Formula  Symmetry  Theory  Remark  Calculated bandgap energy [eV]  lab value
Rb2SnO2  P212121  HSE06 hybrid DFT  -  3.0  -
O2 Rb2  Immm  DD-r2SCANH with spin-orbit coupling  -  5.5  -
Ag1 Na3 O2  Ibam  HSE06 hybrid DFT  -  2.3  -
In24 Ru1 S36 Si11  P1  HSE06 hybrid DFT  -  0.8  -
Au1 Hf12 O32 Sn3  P1  HSE06 hybrid DFT  -  2.0  -
TbAu6Zn6  Immm  r2SCAN meta-GGA  4f levels left out  0.0  -
Bi16 Lu15 O48 Re1  P1  r2SCAN meta-GGA  -  0.8  -
Ag1 Cl18 K1 Nb6 Sr1  R3  HSE06 hybrid DFT  -  1.4  -
VRh2Be  Fm-3m  r2SCAN meta-GGA  -  0.0  -
Mn2CoGe5  P-4n2  r2SCAN meta-GGA  -  0.0  -
Ba1 O6 Sr1 Ti2  P4/mmm  r2SCANh  -  3.0  Ba1 O6 Sr1 Ti2 (alloy, Pm-3m): band gap 3.46 eV (film, optical absorption edge)
CuBe2GaTe4  I-42m  HSE06 hybrid DFT  -  1.6  -